Within B3LYP, diiron arsenide (Fe₂As) (P4/nmm) is found to have a Fe spin magnetic moment m_s of 3.09 Bohr magnetons. Experiment gives it an ordered moment of 2.05 μB (Cu2Sb type, for Fe, site M(II)).
Within BEEF-vdW, orthorhombic iron disilicide is found to have a Fe spin magnetic moment m_s of 0.00 Bohr magnetons.
Within B3LYP, α-ferric oxide is found to have a Fe spin magnetic moment m_s of 3.85 Bohr magnetons. Experimentally, it has an ordered moment of 5 μB (α, corundum, for Fe).
PbFeO(BO3) (Pnma) was studied in vdW-DF2, where its Fe spin magnetic moment m_s equals 3.43 Bohr magnetons.
Within HSE06+D3, NaFeO2 (Pna21) is found to have a Fe spin magnetic moment m_s of 3.72 Bohr magnetons. Experimentally, it has an ordered moment of 4.2 μB (β, for Fe, 290 K).
Within optB86b-vdW, BaFeSi4O10 (P4/ncc) is found to have a Fe spin magnetic moment m_s of 3.32 Bohr magnetons.
D03 triiron silicide was studied in GGA-PBEsol, where its Fe spin magnetic moment m_s equals 2.46 Bohr magnetons. Experimentally, it has an ordered moment of 2.3 μB (DO3, for Fe, B site, neutron diffraction).
Within r2SCAN+U, FeSiO3 (Pbca) is found to have a Fe spin magnetic moment m_s of 3.48 Bohr magnetons.
Within vdW-DF-cx, L12 Fe3Pt (Pm-3m) is found to have a Fe spin magnetic moment m_s of 2.68 Bohr magnetons and a Pt spin magnetic moment m_s of 0.39 Bohr magnetons. In experiments on it, the ordered moment is 2.7 μB (ordered fcc, for Fe) and the ordered moment is 0.5 μB (ordered fcc, for Pt).
Within vdW-DF2, hexagonal iron germanide (P6/mmm) is found to have a Fe spin magnetic moment m_s of 1.65 Bohr magnetons. As measured, it has an ordered moment of 1.5 μB (B35-type hexagonal kagome (CoSn type), single crystal, for Fe, neutron scattering).
CaFeSi2O6 (C2/c) was studied in GGA-PBE, where its Fe spin magnetic moment m_s equals 3.41 Bohr magnetons.
Within optB88-vdW, marcasite iron ditelluride (Pnnm) is found to have a Fe spin magnetic moment m_s of 0.00 Bohr magnetons.